DFT results

Compound, Symmetry, System, Method, Remark, Result, lab value
Ba2ZrTiO6, P4mm, "neutral V_Ba, 30-atom supercell", EV93, -, net spin moment of the cell 1.901 μB; largest spin moment on one atom 0.163 μB, -
At2Br, C2, "sheet, 4 layers", rVV10, -, electron effective mass 0.46 m_e, -
Ga3Al2N3P2, R3m, "(11-20) surface, 5.1 Å thick layer", EV93, -, calculated smallest direct gap 1.105 eV, -
chalcopyrite cadmium silicon diarsenide, I-42d, -, HSE06, -, calculated widest gap near the Fermi level 1.433 eV; calculated gap between filled and empty levels 1.433 eV, band gap 1.55 eV (chalcopyrite)
Ba4SrInAl5, P-6m2, "La_Ba (14-fold site), 1 of 12 replaced", optB88-vdW, doubtful: it includes the strain energy of another functional's geometry, substitution energy -0.18 eV, -
Ta4NbW5, P4/mmm, "(1 1 0) surface, 9.1 Å thick layer", PBEsol, -, surface energy 3.11 J/m2, -
Ti4Fe2As3, Amm2, -, PET-OMat-S (machine-learned potential), -, volume 14.6 Å³/atom, -
TaMo2S6, Cm, -, MACE-MPA-0 (machine-learned potential), doubtful: it includes the strain energy of another functional's geometry, formation energy -0.92 eV/atom, -
nickel monoxide, I4/mmm, -, r2SCAN+rVV10, -, volume 9.1 Å³/atom, NiO (Fm-3m): volume 9.12 Å³/atom (diffraction)
Ba3In2Sn3, P2_1/m, "Bi_Sn (9-fold site), 1 of 12 replaced", GAM, -, density of states within about 0.4 eV of the Fermi level 0.569 states/eV per atom, -
TiRh4Zn2Ga, P4/mmm, "neutral Zn_Ga, 32-atom supercell", HISS, -, density of states within about 0.4 eV of the Fermi level 0.198 states/eV per atom, -
Zr2TaFe, P4mm, -, PBEsol, -, volume 17.8 Å³/atom, -
MgHfBi, P4/nmm, "(1 0 0) surface, 10.8 Å thick layer", r2SCAN, -, work function 3.98 eV, -
NaLi2AcP2, P-3m1, "neutral Li_Na, pure-element reservoirs, 54-atom supercell", rev-vdW-DF2, doubtful: it includes the strain energy of another functional's geometry, formation energy -0.34 eV, -
Ca2La2Ru, P2/m, "Fe_Ru, 1 of 6 replaced", r2SCAN, "doubtful: the cells may differ in a second way, such as a distortion that only some of them made, so their differences needn't come from the stated change", substitution energy 1.62 eV, -
L12 PtNi3, -, "W_Pt, 1 of 8 replaced", PBEsol, -, substitution energy -0.09 eV, -
Fe2Co3, -, "(0001) film, about 8 Å thick ({111} on the underlying cubic axes)", LDA, -, density of states within about 0.2 eV of the Fermi level 0.997 states/eV per atom; spin polarisation near the Fermi level -70.89 %; largest spin moment on one atom 2.592 μB, -
Zr5Te4, I4/m, "Cd_Zr (12-fold site), 1 of 15 replaced", optPBE-vdW, doubtful: it includes the strain energy of another functional's geometry, substitution energy 0.96 eV, -
PtCu2, I4_1/amd, "(0 0 1) surface, 22.3 Å thick layer", r2SCAN+SOC, -, surface energy 1.93 J/m2, -
SrLa2Ni9, R-3m, "neutral Sr-on-La antisite, 36-atom cell", r2SCAN, -, density of states within about 0.4 eV of the Fermi level 0.770 states/eV per atom; spin polarisation near the Fermi level -38.74 %; largest spin moment on one atom 0.463 μB, -
PtNiCu3, Imm2, "(0 1 0) surface, 3.5 Å thick layer", HSE06, -, magnetic moment 0.23 μB/atom, -
YAgCu, I4mm, "Sr_Y, 1 of 9 replaced", mBEEF, doubtful: it includes the strain energy of another functional's geometry, substitution energy 1.15 eV, -
KCdBiCl6, P312, "neutral V_Cl, pure-element reservoirs, 27-atom supercell", PBEsol, -, formation energy 2.91 eV, -
Y2CrMoCSi2, Cm, "(0 1 0) surface, 5.6 Å thick layer", r2SCAN, doubtful, surface energy 2.04 J/m2, -